{"compound": "hcp Dy", "method": "vdW-DF2", "bulk modulus B0 [GPa]": 41, "lab value": "bulk modulus 41.1 GPa (hexagonal, single crystal, 298 K, adiabatic, from single-crystal elastic constants, Voigt average)"}
{"compound": "Ge3Mo5", "space_group": "P63/mcm", "method": "OFR2", "net spin moment [μ_B/atom]": 0.00}
{"compound": "O20P5Rb3Ti3", "space_group": "Pca21", "method": "HSEsol", "heat of formation [eV per atom]": -2.74}
{"compound": "Ge3Ta5", "space_group": "I4/mcm", "method": "r²SCAN", "atomic volume [A^3/atom]": 16.5}
{"compound": "BaFe2Se3", "space_group": "Pnma", "method": "PBE", "calculated Eg^dir [eV]": 0.51, "lab value": "band gap 0.25 eV (single crystal, 300 K, optical conductivity onset from reflectivity)"}
{"compound": "O12Rb2Se4Zn3", "space_group": "P21/c", "method": "PBEsol", "atomic volume [A^3/atom]": 17.5, "lab value": "volume 17.32 Å³/atom (293 K, diffraction)"}
{"compound": "α-CsCl", "space_group": "Pm-3m", "method": "LDA", "NAC-corrected ω_max at Γ [cm⁻¹]": 169, "LO(Γ) frequency [cm⁻¹]": 169, "lab value": "zone-centre LO phonon 165 cm⁻¹ (CsCl type, infrared reflectivity oscillator fit)"}
{"compound": "orthorhombic PtSi", "space_group": "Pnma", "method": "optB86b-vdW", "heat of formation [eV per atom]": -0.65, "lab value": "formation enthalpy -120 kJ/mol (298.15 K)"}
{"compound": "AuSe", "space_group": "C2/m", "method": "BEEF-vdW", "unit cell dimension a [angstrom]": 9.098, "lattice parameter b [angstrom]": 3.770, "cell parameter along the c axis [angstrom]": 6.507, "crystallographic angle β [deg]": 104.23, "lab value": "a = 8.355, b = 3.663, c = 6.262 Å (X-ray diffraction, on the paper's own axes)"}
{"compound": "C15 HfCo2", "space_group": "Fd-3m", "method": "RPBE", "heat of formation [eV per atom]": -0.34, "lab value": "formation enthalpy -118 kJ/mol (by direct synthesis calorimetry)"}
{"compound": "Si2U", "space_group": "I41/amd", "method": "r²SCAN", "U spin magnetic moment ms [Bohr magnetons]": 2.11}
{"compound": "cubic CdF2", "method": "r2SCAN-L", "atomic volume [A^3/atom]": 13.2, "lab value": "volume 13.03 Å³/atom (diffraction)"}
{"compound": "Tl4CdI6", "space_group": "P4/mnc", "method": "r2SCANh", "calculated VBM–CBM gap [eV]": 2.98, "lab value": "optical gap 2.8 eV (at an unstated temperature)"}
{"compound": "L12 FePt3", "space_group": "Pm-3m", "method": "OFR2", "remark": "in its own antiferromagnetic order", "net spin moment [μ_B/atom]": 0.00, "lab value": "FePt3 (disordered fcc, Fm-3m): saturation moment per atom 1 μB (disordered by cold working, low temperature)"}
{"compound": "Nb2S11Tl4", "space_group": "P-1", "method": "MS2", "calculated VBM–CBM gap [eV]": 1.40}
{"compound": "rock-salt IRb", "method": "revPBE", "rigidity modulus μ of the isotropic aggregate [GPa]": 4.10, "tensile modulus (isotropic) [GPa]": 10.3, "ν_iso": 0.260, "elastic stiffness constant C11 [GPa]": 15.3, "elastic stiffness constant C12 [GPa]": 3.1, "elastic stiffness constant C13 [GPa]": 3.1, "lab value": "shear modulus 5 GPa, Young's modulus 13 GPa (polycrystal, 298 K), Poisson's ratio 0.304 (rock salt, 295 K, Hill average of measured single-crystal constants, ultrasonic pulse), C11 25.6 GPa (single crystal, 298 K, adiabatic), C12 3.78 GPa (B1, single crystal, 298 K, adiabatic)"}